DFT results

- Ba2Mn2Bi2O (P63/mmc, no. 194): r2SCAN+rVV10 volume 28.3 Å^3/atom; vs observed: volume 28.68 Å³/atom (diffraction)
- Ag6NiF12 (R-3, no. 148): r2SCAN+U volume 14.1 Å^3/atom